Simulation summary

* antifluorite K2PtCl6(111) surface, 17.3 Å thick film: PBEsol E_vac − E_CBM 4.85 eV
* YBiSSe2 [R3m]: optB86b-vdW m_h* (harmonic average over directions) 0.843 m0
* Be4La2YScO10 [P1]: PBEsol volume 10.7 Å^3/atom
* Co3Cu2 [P-3m1], ruthenium on the cobalt site (site 2 of 3), 16.7% Ru doping: PBEsol near-Fermi-level density of states (DOS, window half-width ≈ 0.4 eV) 0.849 states/eV per atom, spin polarisation near the Fermi level -26.43 %, net magnetic moment of the simulation cell (spin only) 7.016 Bohr magnetons, maximum site-projected spin moment 1.603 Bohr magnetons
* AgAuCu2In8 [P422]: PBEsol calculated energy gap 0.00 eV
* Ga3Al3N5P [P3m1], neutral phosphorus-on-nitrogen antisite defect (site 1 of 5), 36-atom host supercell: PBEsol near-Fermi-level density of states (DOS, window half-width ≈ 0.4 eV) 0.105 states/eV per atom
* SbGaSe2Te [Pm]: PBE (remark: doubtful: it includes the strain energy of another functional's geometry) formation energy from the elements -0.26 eV/atom
* Tl3AlGa2Se5Te [Cm]: PBE+D3(BJ) (remark: doubtful: the gap is so narrow that the bands may be crossed or inverted) calculated energy gap 0.11 eV
* zinc blende TaC: PET-MAD-S 1.6 (machine-learned potential) volume 14.0 Å^3/atom [lab value: TaC (Fm-3m): volume 11.04 Å³/atom (diffraction)]
* ScSiGeNbO8 [I-4m2]: MACE-MPA-0+D3(BJ) (machine-learned potential) formation energy from the elements -2.75 eV/atom
* fluorite-type AuIn2(111) surface, 3.8 Å thick film: r2SCAN (remark: doubtful: it includes the strain energy of another functional's geometry) surface energy per unit area 0.59 J/m2
* La2IrAgSb2(11-20) surface [R3m], 4.7 Å thick film: PBE IP 3.36 eV
* K6MnCl8 [Fm-3m]: PBEsol (remark: doubtful) m_h* (harmonic average over directions) 6.649 m0
* In2PAs [P3m1]: optB88-vdW volume 28.4 Å^3/atom
* ST12 Si: PBEsol volume 17.8 Å^3/atom [lab value: Si (Fd-3m): volume 20.02 Å³/atom (diffraction)]
* CrTiHfN3 [Imm2], neutral chromium vacancy, 30-atom host supercell, chemical potentials taken from the elemental phases: MACE-MPA-0 (machine-learned potential) energy of formation -0.20 eV
* Ni3CuAuAg3Sn4 [P2/m]: PBE average nearest-neighbor distance around Au (CN = 12) 2.909 Å, average nearest-neighbor distance around Cu (CN = 12) 2.897 Å
* MgAl2S4 [Pnma], neutral magnesium vacancy, 28-atom host supercell, chemical potentials taken from the elemental phases: optB88-vdW (remark: doubtful: it includes the strain energy of another functional's geometry) energy of formation 5.84 eV
* MgYAg [P31m], copper on the silver site (9-fold site), substitution level 1/9: PBEsol energy of substitution 0.35 eV
* Li4AgCl5 [I4/mmm], selenium on the chlorine site (next to 1 Ag and 5 Li), 20% Se doping: revPBE (remark: doubtful) net magnetic moment of the simulation cell (spin only) 0.003 Bohr magnetons, maximum site-projected spin moment 0.001 Bohr magnetons
* TiSi2, (001)-oriented film, ca. 7 Å thick, outermost silicon exchanged for tantalum: PBEsol calculated energy gap 0.00 eV
* NiAs-type NiSe(10-10) surface, 6.3 Å thick film: r2SCAN average nearest-neighbor distance 2.430 Å, slab thickness d between the centres of the outermost atoms 5.117 Å, minimum nearest-neighbour distance 2.415 Å
* InGaS2 [P-6m2]: HSE06 calculated max. energy gap near E_F 1.916 eV, calculated HOMO-LUMO energy gap ΔE_HL 1.916 eV
* Ni2MnGa(100) surface [I4/mmm], 7.5 Å thick film: LDA total magnetic moment per atom 0.98 μB per atom
* RbKSn2O3 [R-3m], neutral rubidium vacancy, +1% biaxial strain in the (0001) plane of the ordered structure, 28-atom supercell, referenced to the pure elements: LAK (remark: doubtful: it includes the strain energy of another functional's geometry) energy of formation 2.76 eV
* In4Se3S [P3m1], neutral indium vacancy (site 2 of 4), 32-atom host supercell: PBE+D3(BJ) (remark: doubtful: the moment doesn't fit the electron count, so bands are partly filled on this k-mesh) net magnetic moment of the simulation cell (spin only) 0.555 Bohr magnetons, maximum site-projected spin moment 0.039 Bohr magnetons
* Te(100) surface [Cmmm], 11.3 Å thick film: PBEsol average nearest-neighbor distance 3.069 Å, slab thickness d between the centres of the outermost atoms 8.600 Å, minimum nearest-neighbour distance 3.050 Å
* Ga3SbAs2 [P3m1], (11-20) surface, 10.4 Å film: PBE average nearest-neighbor distance 2.509 Å, slab thickness d between the centres of the outermost atoms 9.329 Å, minimum nearest-neighbour distance 2.452 Å
* MgZnAl4O8 [F-43m]: PBEsol energy relative to the composition-weighted average of ZnAl2O4 and MgAl2O4 in their Fd-3m forms -1.715 meV per atom
* Al2CS [R3m], nitrogen on the carbon site, (0001) biaxial strain ε_∥ = -3.6% (ordered-cell indexing), 1 of 7 sublattice sites: PBEsol (remark: doubtful: it includes the strain energy of another functional's geometry) energy of substitution -2.37 eV
* SnGe3Si2N8 [Pm]: PET-MAD-S 1.6 (machine-learned potential) bulk modulus K 183 GPa
* α-NaS(10-10) surface [P-62m], 4.4 Å thick film: PBE IP 3.33 eV